Calculated properties

TlCoO2 in R32 by DFT (r2SCAN) => density ρ 7.92 g/cc, energy relative to competing phases 110 meV/atom, E_coh per atom 4.10 eV per atom
BaMn2SnBi in P4/nmm by DFT (r2SCAN) => heat of formation -0.45 eV per atom
Tl10SeI8 in P1 by DFT (PBE) => magnetization M 0.00 μB/atom
Fe2O2Br in Immm by r2SCAN+rVV10 => heat of formation -1.25 eV per atom
Ti3N3IBr2 in Pmmn, spin-paired calculation by r2SCAN+rVV10 => heat of formation -1.55 eV per atom
URh2In in I4/mmm by DFT (r2SCAN) => magnetization M 0.56 μB/atom
anhydrous magnesium oxalate in P21/c by hybrid DFT (HSE06) => theoretical band gap Eg 5.45 eV
SrTa2O3(BO3)2 in R32 by DFT (r2SCAN) => average volume per atom 12.0 Å^3/atom
WCoP in P-62m by DFT (r2SCAN) => density ρ 12.63 g/cc, energy relative to competing phases 5 meV/atom, E_coh per atom 5.72 eV per atom, N(EF) 0.64 per eV per atom
ThRh2Si in Cmcm by DFT (r2SCAN) => heat of formation -1.13 eV per atom
Ba3LaAs3 in R3c by hybrid DFT (HSE06) => theoretical min. direct gap 1.40 eV
Fe2Cr3O8 in C2/m by hybrid DFT (HSE06) => theoretical min. direct gap 1.94 eV, density ρ 4.60 g/cc
PaOF3 in Cm by hybrid DFT (HSE06) => theoretical min. direct gap 5.17 eV
NaCuPdO2 in Imma by r2SCAN+rVV10 => magnetization M 0.00 μB/atom
Y2MnFeO6 in P21/c by r2SCAN+U => theoretical band gap Eg 0.96 eV
Ni6Sn2Ge in P-62m, spin-paired calculation by DFT (r2SCAN) => heat of formation -0.11 eV per atom
dithallium carbonate in Cm by DFT (r2SCAN) => density ρ 6.77 g/cc, E_coh per atom 4.59 eV per atom [measured: Tl2CO3 (monoclinic, C2/m): density 7.11 g/cm³ (298 K)]
Cu5HgS4 in C2, spin-paired calculation by DFT (r2SCAN) => heat of formation -0.21 eV per atom
CrNiAs in P4/nmm by DFT (PBE) => max. atomic moment 2.62 μB, μ0M 0.85 T, absolute DOS spin polarization at EF 24 %, energy gain of the FM state over the most stable alternative spin configuration 37 meV per magnetic atom [measured: CrNiAs (P-62m): ordered moment 1.25 μB (powder, for Cr, neutron diffraction), saturation moment per atom 0.3713 μB (powder, 4.2 K, SQUID magnetometry)]
sodium gadolinium tetrafluoride in I41/a by DFT (PBE) => average volume per atom 14.4 Å^3/atom
CdSc(CO3)2 in R-3 by DFT (r2SCAN) => max. atomic moment 0.27 μB, μ0M 0.00 T, energy gain of the FM state over the most stable alternative spin configuration -37.4 meV per magnetic atom
NiMo2O6 in Pbcn, double counting: following, kelvin: 600 by PBEsol+DMFT at 600 K => magnetic-ion contribution to the states at the poorer edge of that gap 74 %
EuPtN in P42/mmc by DFT (PBEsol) => Hubbard-I f-to-conduction-band excitation energy 0.5 eV
Mg2NiRh4PtB2 in P4/mbm by DFT (r2SCAN) => heat of formation -0.49 eV per atom